[DFT (r2SCAN)] AgV3O8 in P21/m: theoretical minimum direct band gap = 0.98 eV
[DFT (r2SCAN)] HgCuTeI in Pna2_1: theoretical minimum direct band gap = 0.98 eV
[B3LYP] NaNbO3 in R-3c: theoretical minimum direct band gap = 3.73 eV, bandgap calculated with spin–orbit coupling (SOC) = 3.67 eV, D_calc = 4.53 g/cm3, formation energy ΔE_cp relative to the most competing phases = 20 meV/atom; vs measured: NaNbO3 (Pbcm): smallest direct gap 4.45 eV (295 K, spectroscopic ellipsometry); NaNbO3 (lueshite, Pbcm): density 4.44 g/cm³; NaNbO3 (perovskite, Pbcm): band gap 3.3 eV
[hybrid DFT (HSE06)] Bi4Au3Lu3 in I-43d: theoretical minimum direct band gap = 0.75 eV, D_calc = 12.90 g/cm3
[hybrid DFT (HSE06)] zinc blende AlP in F-43m: theoretical minimum direct band gap = 4.20 eV; vs measured: smallest direct gap 3.63 eV (zincblende, 4 K, optical)
[HSEsol] Tl2CS3 in C2/c: theoretical minimum direct band gap = 2.52 eV, bandgap calculated with spin–orbit coupling (SOC) = 2.42 eV, D_calc = 5.65 g/cm3, formation energy ΔE_cp relative to the most competing phases = 114 meV/atom
[hybrid DFT (HSE06)] NdLiCl4 in I4_1/a (remark: 4f levels left out): theoretical minimum direct band gap = 6.00 eV
[PBE0] AuCsF4 in Immm: theoretical minimum direct band gap = 5.81 eV, D_calc = 5.52 g/cm3, formation energy ΔE_cp relative to the most competing phases = 15 meV/atom
[hybrid DFT (HSE06)] AuLaO2 in R-3m: theoretical minimum direct band gap = 3.84 eV, bandgap calculated with spin–orbit coupling (SOC) = 3.46 eV, D_calc = 7.90 g/cm3, formation energy ΔE_cp relative to the most competing phases = 26 meV/atom
[DFT (r2SCAN)] Sr(N3)2 in Fddd: theoretical minimum direct band gap = 4.16 eV
[hybrid DFT (HSE06)] Al2SiSe in I-42d: theoretical minimum direct band gap = 1.97 eV, bandgap calculated with spin–orbit coupling (SOC) = 1.77 eV
[r2SCANh] MgAg2SiS4 in Pc: theoretical minimum direct band gap = 3.26 eV, bandgap calculated with spin–orbit coupling (SOC) = 3.13 eV, D_calc = 3.79 g/cm3, formation energy ΔE_cp relative to the most competing phases = -1 meV/atom
[hybrid DFT (HSE06)] MgLa2O4 in Cmce: theoretical minimum direct band gap = 4.85 eV, bandgap calculated with spin–orbit coupling (SOC) = 4.82 eV, D_calc = 6.34 g/cm3, formation energy ΔE_cp relative to the most competing phases = 58 meV/atom
[hybrid DFT (HSE06)] MoAl2O6 in P4_2/mnm: theoretical minimum direct band gap = 2.21 eV, bandgap calculated with spin–orbit coupling (SOC) = 2.21 eV
[HSE06+D3] ZnAlON in Pca21: theoretical minimum direct band gap = 3.77 eV, D_calc = 4.71 g/cm3, formation energy ΔE_cp relative to the most competing phases = 25 meV/atom
[r2SCAN0] NaCl-type BaO: theoretical minimum direct band gap = 4.23 eV, D_calc = 6.06 g/cm3, formation energy ΔE_cp relative to the most competing phases = -532 meV/atom; vs measured: smallest direct gap 3.98 eV (NaCl type, single crystal, 2 K, direct gap at X point), density 5.992 g/cm³ (rock salt, 298 K, X-ray density)